Calculated properties

r²SCAN gives La3Pd2CuIn3 in P-62m a shear modulus μ of 22.1 GPa, an E of 60.1 GPa, a Poisson's coefficient ν of 0.36, a volumetric mass density of 8.02 g/cm3, a bulk modulus B of 69.7 GPa and a universal anisotropy of 6.2.
r²SCAN predicts that FePd3 in Imm2 has a shear modulus μ of 49.9 GPa, an E of 137 GPa, a Poisson's coefficient ν of 0.37, a volumetric mass density of 10.8 g/cm3, a bulk modulus B of 175 GPa and a universal anisotropy of 1.0. In experiments on FePd3 (atomically ordered cubic (Cu3Au type), Pm-3m), the bulk modulus is 188 GPa (single crystal, high-pressure single-crystal neutron diffraction).
r²SCAN gives BaMg10Au2 in Fmmm a shear modulus μ of 17.2 GPa, an E of 45.4 GPa, a Poisson's coefficient ν of 0.32, a volumetric mass density of 4.24 g/cm3, a bulk modulus B of 42.2 GPa and a universal anisotropy of 2.2.
r2SCAN+U gives Ba3ZrV2O9 in C2 a shear modulus μ of 89.9 GPa, an E of 219 GPa, a Poisson's coefficient ν of 0.22, a volumetric mass density of 6.25 g/cm3, a bulk modulus B of 128 GPa and a universal anisotropy of 0.27.